First-principles data

## KCu2TaS4 [#40]
HSE06 results
computed Eg (direct): 3.07 eV

## BaY2O4 [#62]
r2SCAN results
computed Eg (direct): 3.86 eV

## Mg2ZnS3 [#9]
HSE06 results
computed Eg (direct): 4.10 eV

## AgZn2AlSe4 [#121]
HSE06 results
computed Eg (direct): 2.26 eV

## Mg4HgS5 [#160]
HSE06 results
computed Eg (direct): 2.28 eV

## Ca2LaAgF8 [#139]
HSE06 results
computed Eg (direct): 5.69 eV

## TaMo2O6 [#136]
HSE06 results
computed Eg (direct): 1.17 eV

## V2Si2O7 [#2]
HSE06 results
computed Eg (direct): 3.23 eV

## SrZrSe3 [#62]
r²SCANh results
computed Eg (direct): 0.96 eV
ρ_calc: 5.28 g/cm³
energy above the convex hull of competing phases: 13 meV/atom

## In5SnSb3Te [P1]
HSEsol results
computed Eg (direct): 0.34 eV
computed Eg (with SOC): 0.11 eV
ρ_calc: 5.72 g/cm³
energy above the convex hull of competing phases: 13 meV/atom

## AgMg2InTe4 [#31]
HSE06 results
computed Eg (direct): 2.07 eV

## BiScO3 [#161]
HSE06 results
computed Eg (direct): 4.49 eV
computed Eg (with SOC): 4.07 eV
ρ_calc: 7.19 g/cm³
energy above the convex hull of competing phases: 37 meV/atom

## NaBiO2 [#15]
HSE06 results
computed Eg (direct): 2.00 eV

## Ga2SiTe [#122]
r2SCAN results
computed Eg (direct): 1.24 eV

## monoclinic Li2SnO3
HSE06 results
computed Eg (direct): 5.23 eV

## Cs2PbO2 [#2]
HSE06 results
computed Eg (direct): 2.70 eV

## CuAlSeS [#24]
HSE06 results
computed Eg (direct): 2.63 eV

## Sr2Si5N8 [#31]
HSE06 results
computed Eg (direct): 4.53 eV
measured: optical gap 4.4 eV (approximate, reflection spectrum)

## rhombohedral BiAlO3
r2SCAN results
computed Eg (direct): 3.50 eV

## V2Te2O9 [#43]
HSE06 results
computed Eg (direct): 3.75 eV
ρ_calc: 4.67 g/cm³
energy above the convex hull of competing phases: 20 meV/atom
measured: band gap 2.0 eV (single crystal, absorption edge)

## orthorhombic InS [#58]
HSEsol results
computed Eg (direct): 2.48 eV
ρ_calc: 5.18 g/cm³
energy above the convex hull of competing phases: -42 meV/atom
measured: smallest direct gap 2.58 eV (orthorhombic, single crystal, 10 K, optical absorption), density 5.2 g/cm³ (orthorhombic, 298 K)

## In3GaP4 [#121]
HSE06 results
computed Eg (direct): 1.61 eV
measured: In0.75Ga0.25P (P63mc): band gap 1.6 eV (nanostructure, 10 K, photoluminescence assigned to band-to-band emission)

## PbTi3O7 [#11]
HSE06 results
computed Eg (direct): 3.79 eV
computed Eg (with SOC): 3.42 eV
ρ_calc: 5.77 g/cm³
energy above the convex hull of competing phases: -3 meV/atom
measured: density 5790 kg/m³ (monoclinic)

## rutile-type MnF2
HSE06 results
computed Eg (direct): 4.87 eV
measured: band gap 9.0 eV (rutile)